Computed values

According to r²SCAN+U, Co2GeO5 (P-1) has a magnetization M of 0.00 Bohr magnetons per atom.

At the r²SCAN+rVV10 level, Mo3S7 (P-1) shows a magnetization M of 0.00 Bohr magnetons per atom.

At the r²SCAN+U level, Cr3NiO6 (P-1) shows a highest magnetic moment on any atom of 2.40 Bohr magnetons, a magnetization of 0.00 T and an energy of the lowest non-ferromagnetic order relative to the ferromagnetic state of -11 meV per magnetic atom.

At the r²SCAN+rVV10 level, CuLuTe2 (R-3m) shows a ΔEf of -0.80 eV per atom.

According to r2SCAN meta-GGA, Ca2La3Ge5 (Cmcm) has a ΔEf of -0.86 eV per atom.

Measurements on Fe2Sc (Fd-3m) find a volume of 14.53 Å³/atom (diffraction). At the r2SCAN meta-GGA level, MgZn2-type Fe2Sc shows a mean atomic volume of 14.6 Å³ per atom.

According to r2SCAN meta-GGA, SrZnSn5 (C2/m) has a mass density of 5.75 g cm⁻³, an E_compound − E_competing phases of 52 meV per atom, a cohesive energy of the solid of 3.02 eV per atom and a total DOS at the Fermi energy of 0.12 per eV per atom.

According to r²SCAN+rVV10, In2CaAs2 (R-3m) has a shear modulus of 34 GPa and a Young's modulus (Y) of 85 GPa.

At the r²SCAN+U+rVV10 level, MnRuO3(SO4) (P-1) shows a mass density of 4.60 g cm⁻³ and a total DOS at the Fermi energy of 0.04 per eV per atom.

At the r2SCAN meta-GGA level, the (100) surface of Sc5Co8Sn3 (Pm-3m) shows a surface energy γ of 1.77 J m-2.

At the r2SCAN meta-GGA level, Sr9Ni2Pd19 (P-3m1) shows a ΔEf of -0.57 eV per atom.

According to r²SCAN+rVV10, LaSi3As5 (R3m) has a magnetization M of 0.00 Bohr magnetons per atom.